First-principles data

Crystal  Symmetry  Case  lab value  Functional  Remark  Result
InGaSe2  I4/mcm  +0.8% uniaxial strain along [100]  -  GGA-PBE  -  V/N 27.6 Å³/atom
hexagonal WMoS2Se2  P-6m2  -  WMoS2Se2 (alloy, P63/mmc): optical gap 1.74 eV (nanostructure, UV-Vis absorbance)  HSE06@PBE  -  computed electronic band gap 1.26 eV
cubic V6AlAs  Pm-3  -  -  SevenNet-l3i5 (machine-learned potential)  -  GH 45.68 GPa; E_VRH 125.4 GPa; C11 222.0 GPa; C12 134.3 GPa; C44 46.94 GPa; Poisson's ratio (Voigt–Reuss–Hill average) 0.372
monoclinic GaAl3P4  Cm  constrained to the GaAl3As4 lattice  -  GGA-PBEsol  -  static dielectric constant ε0 12.2
orthorhombic TiTa2Si6  C222  [100] axis strained uniaxially by -0.8%  -  GGA-PBEsol  -  lattice parameter a 4.690 Å; lattice constant b 8.230 Å; unit-cell edge length c 6.559 Å; calculated density 7.585 g/cm³; mean nearest-neighbor separation 2.553 Å; shortest Ta nearest-neighbour distance 2.603 Å
trigonal GaAl5N5As  P3m1  -  -  TPSS  -  D(E) averaged from about 0.4 eV below to about 0.4 eV above EF 0.091 states/eV per atom
CuI  -  2D form  -  LDA  doubtful  mh* (harmonic average over directions) 0.614 m₀
rhombohedral InGaSeTe  R3m  -  -  PET-OMat-S+D3(BJ) (machine-learned potential)  without LO-TO splitting  ω_max(Γ) 249 cm-1